Computed values

GGA-PBEsol predicts that orthorhombic ordered YTe₀.₇₅Se₁.₂₅ in Fmm2 has a mean atomic volume of 24.4 Å3/atom.
r²SCAN gives rhombohedral AsLi₂Rb in R3m an average electron effective mass of 0.20 m_0.
RS-DDH gives trigonal Cd₄HgSe₆Zn in P3m1 a calculated E_gap of 1.07 eV.
GGA-PBEsol gives monoclinic Al₄As₄GaInP₂ in Cm ((100)-plane biaxial strain: +1%) a ΔE vs. the undeformed cell of 2.215 meV per atom and a mean in-plane normal stress in the tension-positive convention of 1.540 GPa.
r²SCAN predicts that cubic Laves phase Co₂Nb ((001)-plane biaxial strain: +2%) has a mean atomic volume of 12.7 Å3/atom. In the lab, unstrained Co2Nb (Fd-3m) shows a volume of 12.95 Å³/atom (diffraction).
GGA-PBEsol gives KSnP in R3m a C13 of 14.53 GPa, a C33 of 49.05 GPa, a C44 of 14.76 GPa, a ν_VRH of 0.246, a longitudinal sound velocity vl (polycrystalline) of 3.945 km s⁻¹ and a shear sound speed (polycrystalline) of 2.289 km s⁻¹.
r2SCAN0 predicts that Sc2InAlN4 in R3m has a calculated minimum direct energy gap of 3.804 eV.
r²SCAN gives orthorhombic Ba₃O₇Ti₂ in Fmm2 (under 2.5 GPa) a lowest zone-center optical phonon frequency (negative if imaginary) of 79.63 1/cm, a mean clamped-ion dielectric constant of 5.006 and a n∞ (orientational average) of 2.237.